Formula  Symmetry  Case  Theory  Remark  Result  experiment
RuPd₇  Fm3̄m, no. 225  neutral interstitial O atom (Oᵢ), 32-atom supercell  DFT-r2SCAN  -  largest host-atom relaxation distance 0.457 Å  -
AuCu3-type UPb3  Pm-3m  -  BLYP  not the ground state  DOS near EF (about ±0.4 eV) 1.864 states/eV per atom; spin polarization near the Fermi level 58.04 %; maximum local spin moment 2.200 Bohr magnetons  ordered moment 1.7 μB (polycrystal, for U, 4.2 K, powder neutron diffraction)
YPd2Si2  -  (100) film, about 8 Å thick, with Au for the outermost Pd  HSEsol  doubtful  DOS near EF (about ±0.2 eV) 0.375 states/eV per atom  -
Sc3NiAl3Si2  P-62m  -  DFT-r2SCAN  -  mean atomic volume 16.4 Å³/atom  -
HfZrS₂Te₂  -  neutral Zr vacancy (V_Zr) in a sheet, 36-atom supercell  DFT-r2SCAN  doubtful: the moment doesn't fit the electron count, so bands are partly filled on this k-mesh  calculated E_LUMO − E_HOMO 0.000 eV  -
LaAgW2O8  I-4  -  PET-OMat-S (machine-learned potential)  -  mean atomic volume 14.6 Å³/atom  -
Pd4Au5  I4/mmm  (100) surface, 17.0 Å film  DFT (LDA)  -  DOS near EF (about ±0.2 eV) 0.679 states/eV per atom  -
K₂HgCl₄ (001) surface  C2/m, no. 12  d_slab = 20.6 Å  DFT-HSE06  -  calculated band-gap energy 3.98 eV  -
MgIn2  Cm  (010) surface, 5.0 Å film  DFT-PBEsol  -  work function φ 3.93 eV  -
Pt₃Ni₄Al₇  P4/mmm, no. 123  -  MACE-MPA-0 (machine-learned potential)  -  E_f -0.78 eV/atom  -
Ta₃Nb₄Co₆ (101̄1) surface  R3̄m, no. 166  d_slab = 12.6 Å  DFT-HSE06  -  calculated band-gap energy 0.00 eV  -
V₆AlFeN₂  Amm2, no. 38  -  MACE-MPA-0 (machine-learned potential)  -  polycrystalline shear wave velocity 3.215 km/s; Debye temperature (elastic) 474.4 K  -
MgHfPt₂As₂  I4̄2d, no. 122  -  DFT-r2SCAN  -  E_f -0.92 eV/atom  -
Co₄Al₁₃  Pnnm, no. 58  Ga at the Al position (Ga_Al) (site 8 of 15), 1/78 substitution  DFT (LDA)  doubtful: it includes the strain energy of another functional's geometry  energy of substitution 0.25 eV  -
Pt₄S₂Se₃Te₃  P1, no. 1  neutral Te-on-Pt antisite defect (Te_Pt) (next to 2 S and 4 Te), 24-atom supercell, referenced to the pure elements  DFT (LDA)  doubtful: it includes the strain energy of another functional's geometry  formation energy 1.25 eV  -
NaAg₂Cl₃  I4/mmm, no. 139  -  PET-OMat-S+D3(BJ) (machine-learned potential)  -  incompressibility 43 GPa  -
Mo₃VSe₄Te₄  P1, no. 1  neutral Te vacancy (Vac_Te) (site 3 of 4), 24-atom supercell, referenced to the pure elements  MACE-MPA-0 (machine-learned potential)  doubtful: it includes the strain energy of another functional's geometry  formation energy 1.86 eV  -
YSeF  P2₁/m, no. 11  Sb at the Se position (Sb_Se) (site 4 of 4), 1/16 substitution  DFT (LDA)  doubtful  M_tot per cell 0.333 Bohr magnetons; maximum local spin moment 0.187 Bohr magnetons  -
Ba4SbTe2Br  I4/mmm  (100) surface, 13.8 Å film  SCAN  -  valence band maximum below the vacuum level 3.40 eV  -
Zr₂Ge₃SiN₈  R3m, no. 160  Sb at the Si position (Sb_Si), 1/4 substitution  r2SCAN+D3(BJ)  -  M_tot per cell 1 Bohr magnetons; maximum local spin moment 0.263 Bohr magnetons  -
V6Ge2P  P31m  neutral Ge vacancy, 27-atom cell, from the pure elements  DFT-HSE06  doubtful: it includes the strain energy of another functional's geometry  formation energy 2.23 eV  -
Ta₅Nb₂MoC₈  C2/m, no. 12  Bi at the Ta position (Bi_Ta) (site 1 of 4), 1/10 substitution  MVS  -  DOS near EF (about ±0.4 eV) 0.331 states/eV per atom  -
HCuTlSO₅  P2₁/m, no. 11  -  r2SCAN0  doubtful  calculated widest DOS gap near the Fermi level EF 5.181 eV  -
ZrRh5In4  P4/mmm  (110) surface, 6.9 Å film  DFT-HSE06  -  calculated band-gap energy 0.00 eV  -